At the GGA-PBEsol level, orthorhombic ordered Ga0.5In0.5P0.5As0.5 in Pmm2 (P = 1 GPa) shows a V/N of 23.6 A^3/atom.
According to r²SCAN, Mg3HgZnS5 in R3m has a direction-averaged hole mass mh (harmonic mean) of 0.540 m_0.
According to Stillinger-Weber (force field), rhombohedral ordered Cd0.6Zn0.4Se0.8Te0.2 in R3m has a bulk modulus B0 of 58 GPa.
According to HSE06, orthorhombic ordered MnS0.5Te0.5 in Pmc21 (with the lattice vectors of Mg2STe) has a largest atomic spin magnetic moment of 4.560 Bohr magnetons.
According to MACE-MPA-0 (machine-learned potential), MoFe3B4 in P-1 has a formation energy from the elements of -0.33 eV per atom.
According to MACE-MPA-0 (machine-learned potential), tetragonal O6Sc2SrZr in P4/mmm has a V/N of 13.0 A^3/atom.
According to rev-vdW-DF2, trigonal silicon(IV) selenide in P-3m1 (under uniaxial strain of -1% in the [11-20] direction) has a total energy per atom referenced to zero strain of 1.052 meV per atom and a uniaxial stress (tension positive) of -1.508 GPa.
At the r²SCAN level, cubic elemental iron in Fm-3m (parallel spins) shows a DOS within ~0.4 eV of EF of 0.865 states/eV per atom, a spin polarisation near the Fermi level of -69.26 % and a largest atomic spin magnetic moment of 2.909 Bohr magnetons. In experiments on Fe (γ, Fm-3m), the ordered moment is 0.7 μB (for Fe, neutron diffraction).
At the GGA-PBEsol level, IrHgO4 in P2/m shows a DOS within ~0.2 eV of EF of 0.700 states/eV per atom.
According to SevenNet-0 (machine-learned potential), AcFeO6I in P312 has a minimum optical phonon frequency ω_min at the Γ point (imaginary modes negative) of 67.57 cm-1.
At the GGA-PBEsol level, LT-GePtTi (+1.5% strain along the [110] axis, no transverse cell relaxation) (remark: doubtful) shows an average electron effective mass of 0.55 m_0.
According to N12, Mn3FeNi12 in Im-3m has a DOS within ~0.4 eV of EF of 1.022 states/eV per atom, a spin polarisation near the Fermi level of 1.58 % and a largest atomic spin magnetic moment of 3.136 Bohr magnetons.
According to r²SCAN, a two-dimensional (2D) nanosheet of ordered Sb2S0.5Se0.5Te2 (uniaxial Δa/a0 = -2%, with a the shortest lattice vector) has a direction-averaged hole mass mh (harmonic mean) of 0.291 m_0, a total energy per atom referenced to zero strain of 2.344 meV per atom and an in-plane uniaxial stress (+ tensile, − compressive) of -1.249 N/m.
At the HSE06 level, cubic Ba4Pd in Pm-3m (with the lattice vectors of Ba4Ni) shows a bulk modulus B0 of 16 GPa.
At the r²SCAN level, tetragonal AlIrO4 in I41md (P = 7.5 GPa) shows a volume change of -2.699 %.
At the PET-OMat-S (machine-learned potential) level, orthorhombic Hf3Ni in Cmcm (remark: without LO-TO splitting) shows a maximum zone-center phonon frequency (no LO-TO splitting) of 199 cm-1.
At the r²SCAN level, monoclinic N5Nb3TaV in Cm ((001) biaxial strain, ε = -2%) (remark: doubtful: the average over energy may be far from the value at the Fermi level itself, and can even change the other way) shows a DOS within ~0.2 eV of EF of 0.105 states/eV per atom.
At the GGA-PBEsol level, monoclinic Cu2S5Sr2U in C2/m (under uniaxial strain of +1% in the [001] direction) shows a V/N of 20.7 A^3/atom.
According to rVV10, carbon dioxide phase III (P = 1 GPa) has a V/N of 13.0 A^3/atom. As measured, CO2 (Pa-3) at ambient pressure has a volume of 14.82 Å³/atom (150 K, diffraction).
At the r²SCAN level, scheelite-type CaMoO4 in I41/a (+0.8% biaxial strain in the (100) plane) shows a V/N of 13.1 A^3/atom. When unstrained CaMoO4 (I41/a) is measured, the volume is 12.98 Å³/atom (diffraction).
According to r²SCAN, cubic RuV7 in Im-3m has a DOS within ~0.2 eV of EF of 1.365 states/eV per atom.
According to TASK, orthorhombic CN in Pnnm (P = 4 GPa) (remark: doubtful: the k-points may have missed a band edge, or a crossing of bands) has an average electron effective mass of 0.84 m_0.
According to PET-OMat-S (machine-learned potential), Rh3PtAl4 in R-3m has a V/N of 13.8 A^3/atom.
At the GGA-PBEsol level, orthorhombic Ga4HfZr2 in Immm shows a formation energy from the elements of -0.57 eV per atom.
According to GAM, full-Heusler Co2GaTi has a magnetic moment per atom of 0.26 μB/atom. When it is measured, the saturation moment per atom is 0.1875 μB.
At the optPBE-vdW level, orthorhombic Ir3Ni4Pd in Pmm2 (with the lattice vectors of Co3PdNi4) shows a DOS within ~0.2 eV of EF of 1.235 states/eV per atom.
At the r²SCAN level, trigonal Au2CdLaZn2 in P-3m1 (under uniaxial strain of +2.25% in the [11-20] direction) shows a V/N of 20.9 A^3/atom.
At the PET-OMAD-S (machine-learned potential) level, orthorhombic ordered Ga0.625Al0.375Bi in Amm2 shows a V/N of 31.8 A^3/atom.
At the LDA level, 2H-lead diiodide shows a computed minimum direct energy gap of 1.887 eV. In experiments on PbI2 (P-3m1), the band gap is 2.3 eV.
At the r2SCAN0 level, Fr2HfCl6 in P-3m1 shows a computed minimum direct energy gap of 6.698 eV.
At the r²SCAN level, rhombohedral BiHfMg2O6 in R3 ((0001) biaxial strain, ε = -2.4%) shows a computed Eg of 0.00 eV.
At the PET-MAD-S 1.6+D3(BJ) (machine-learned potential) level, rhombohedral arsenous chloride in R-3 (P = 6 GPa) shows a V/N of 21.7 A^3/atom.